Computed values

| compound | space group | theory | remark | energy of formation [eV per atom] | observed |
|---|---|---|---|---|---|
| epsilon-dititanium nitride | - | PET-MAD-S 1.6 (machine-learned potential) | - | -1.50 | formation enthalpy = -397.4 kJ/mol (handbook value quoted as experimental) |
| monoclinic Zr2WTiSe8 | P2/m | vdW-DF-cx | doubtful: it includes the strain energy of another functional's geometry | -1.04 | - |
| tetragonal GeSc2Te4 | I-4m2 | PET-MAD-S 1.6 (machine-learned potential) | - | -0.95 | - |
| orthorhombic Cd3SSeTe | Imm2 | PET-MAD-S 1.6 (machine-learned potential) | - | -0.70 | - |
| half-Heusler yttrium platinum antimonide | - | PBEsol | - | -1.23 | - |
| Pb3Se2Te | I4/mmm | PBE | doubtful: it includes the strain energy of another functional's geometry | -0.48 | - |
| MgHg2 | C2/m | PBE | doubtful: it includes the strain energy of another functional's geometry | -0.22 | MgHg2 (I4/mmm): formation enthalpy = -60.5 kJ/mol (298 K, Knudsen effusion mass spectrometry) |
| Fe2P-type dipalladium silicide | - | PBE | doubtful: it includes the strain energy of another functional's geometry | -0.63 | formation enthalpy = -240 kJ/mol (298 K) |
| C2Si | P3m1 | MACE-MPA-0 (machine-learned potential) | - | 0.31 | - |
| monoclinic MgCuO2 | P21/m | LDA | doubtful: it includes the strain energy of another functional's geometry | -1.70 | - |
| HfS2 | P63mc | PET-OMAD-S+D3(BJ) (machine-learned potential) | - | -1.71 | - |
| orthorhombic TaMoS4 | Pmmn | LDA | - | -1.26 | - |